When GdFe3 (R-3m) is measured, the saturation moment per atom is 0.4025 μB (2 K, SQUID magnetometry).
Task: estimate the GGA-PBE result for PuNi3-type GdFe$_{3}$.
Answer: net magnetization 0.30 μB/atom

Task: estimate the r²SCAN result for Cr$_{3}$MnB$_{2}$ in #22.
Answer: net magnetization 0.00 μB/atom